| Compound | Space group | System | Method | Remark | Result | measured |
|---|---|---|---|---|---|---|
| CsCl (caesium chloride) | - | (110) thin film, thickness ~14 Å, F replacing the outermost Cl atoms | DFT (PBEsol) | - | conduction band minimum below the vacuum level 0.68 eV | - |
| ordered MoS1.5Se0.5 | No. 31 | Fe replacing Mo (next to 6 S), dopant: Fe, 25% | PBE+D3(BJ) | doubtful: the moment doesn't fit the electron count, so bands are partly filled on this k-mesh | total magnetization of the cell 0.655 Bohr magnetons; highest spin moment of any atom 0.625 Bohr magnetons | - |
| B2NbTi | No. 38 | Zr replacing Nb, 1 out of 7 | DFT-LDA | - | electronic density of states near the Fermi level (within about 0.4 eV) 0.462 states/eV per atom | - |
| CoNiSi4 | No. 166 | - | r2SCAN meta-GGA | - | electronic density of states near the Fermi level (within about 0.2 eV) 0.168 states/eV per atom | - |
| O4TiV | No. 65 | (010) face, 13.2 Å thin film | vdW-DF2 | - | magnetization M 0.17 Bohr magnetons per atom | - |
| CuNi | No. 187 | (11-20) face, 7.4 Å thin film | SevenNet-0 (machine-learned potential) | - | surface energy σ 1.70 J m⁻² | - |
| CoFe | No. 166 | (10-10) face, 5.0 Å thin film | DFT (PBEsol) | - | electron work function 4.64 eV | - |
| GeSc2SeTe3 | No. 44 | (100) face, 5.7 Å thin film | PW91 | doubtful: it includes the strain energy of another functional's geometry | surface energy σ 0.13 J m⁻² | - |
| AlPO4 (aluminium orthophosphate) | No. 4 | (001) face, 13.5 Å thin film | LAK | - | ionization potential (IP) 8.27 eV | - |
| BiGa4Sb3 | No. 107 | - | DFT-LDA | - | ΔE_f 0.05 eV/atom | - |
| PbSe2Ta | No. 187 | (11-20) face, 7.0 Å thin film | PET-OMAD-S (machine-learned potential) | - | surface energy σ 0.89 J m⁻² | - |
| As3Ga4N | No. 215 | P replacing As, 1 out of 12 | DFT-LDA | doubtful: it includes the strain energy of another functional's geometry | substitution energy E_sub -0.27 eV | - |
| CuMgO3 | No. 148 | neutral Mg vacancy, 40-atom supercell, referenced to the pure elements | DFT (PBE) | - | defect formation energy 7.26 eV | - |
| FeMo2 | No. 69 | (001) face, 6.4 Å thin film | DFT (PBE) | - | ⟨d_NN⟩ 2.586 Å; geometric slab thickness excluding atomic radii 4.107 Å; minimum atomic pair distance r_min 2.586 Å | - |
| pyrite-type copper diselenide | - | (001) face, 6.1 Å thin film | DFT-LDA | - | electron work function 5.35 eV | - |
| CrB-type vanadium monoboride | - | (001) face, 10.4 Å thin film | SevenNet-0 (machine-learned potential) | - | surface energy σ 3.28 J m⁻² | - |
| Ge2SiN4 | P21/m | (010) surface, 7.6 Å film | DFT-LDA | - | ionization potential (IP) 6.20 eV | - |
| HfO8SiTi2 | No. 6 | - | revPBE | - | directionally averaged hole effective mass (harmonic mean) 1.863 mₑ | - |
| Re (rhenium) | No. 63 | - | PET-OMat-S (machine-learned potential) | - | cell volume per atom 15.0 Å^3/atom | Re (P63/mmc): volume = 14.71 Å³/atom (diffraction) |
| BiSbSeTe2 | No. 10 | - | r2SCAN+D3(BJ) | - | ΔE_f -0.27 eV/atom | - |
| GeSiW | No. 107 | - | DFT (PBE) | - | electronic density of states near the Fermi level (within about 0.2 eV) 0.167 states/eV per atom; average Fermi velocity 4.929 10⁵ m/s | - |
| ordered Sn0.2Si0.8C | No. 156 | N replacing C (site 4 of 5), dopant: N, 6.67% | DFT (PBEsol) | - | a-axis length 3.169 Å; c lattice constant 13.01 Å; avg. dopant–NN distance (4 neighbors) 1.941 Å; ΔV/V (per-atom volumes) -0.762 % | - |
| ordered Ba1.5Ca0.5ZnN2 | No. 38 | - | DFT (PBE) | - | directionally averaged hole effective mass (harmonic mean) 0.760 mₑ; frequency of the highest optical mode at Γ in the computed cell 654.6 cm-1 | - |
| zinc-blende Si0.5Ge0.5 | - | (110) face, d_slab = 7.9 Å, hydrogen termination | DFT (PBEsol) | - | centre-to-centre vertical distance between the film's highest and lowest atoms other than hydrogen 5.841 Å; smallest separation between two non-hydrogen atoms 2.390 Å | - |
| Ba2YNbO6 | Fm-3m | - | r2SCAN meta-GGA | - | ΔE_f -3.40 eV/atom | - |
| fcc metallic silver | - | - | DFT-LDA | - | cell volume per atom 16.0 Å^3/atom | volume = 17.05 Å³/atom (293 K, diffraction) |
| ordered WS0.5Se1.5 | No. 156 | neutral Se on the W site (next to 6 Se), 24-atom host supercell | DFT (PBE) | - | total magnetization of the cell 0.000 Bohr magnetons; highest spin moment of any atom 0.000 Bohr magnetons | - |
| PtS2Se2Zr | No. 6 | - | rev-vdW-DF2 | doubtful | CBM effective mass 0.36 mₑ | - |
| ordered Hf0.5Zr0.5Si | - | (001) thin film, slab thickness of about 12 Å, surface indexed in the ordered cell | r2SCAN meta-GGA | - | electron work function 3.11 eV | - |
| alpha-quartz silicon(IV) oxide | No. 154 | (0001) face, 9.1 Å thin film | SevenNet-l3i5+D3(BJ) (machine-learned potential) | - | surface energy σ 2.41 J m⁻² | SiO2 (quartz, P3121): mean surface energy = 0.78 J/m² (powder) |
| C2Hf4N3Zr | No. 44 | (010) face, 6.9 Å thin film | DFT (PBE) | - | ⟨d_NN⟩ 2.232 Å; geometric slab thickness excluding atomic radii 4.716 Å; minimum atomic pair distance r_min 2.167 Å | - |
| In3Al2As5 | Cm | Pb substituting for In (site 2 of 2), 1 in 9 | r2SCAN meta-GGA | - | a-axis length 7.274 Å; b lattice parameter 21.21 Å; c lattice constant 4.196 Å; avg. dopant–NN distance (4 neighbors) 2.775 Å; ΔV/V (per-atom volumes) 1.593 % | - |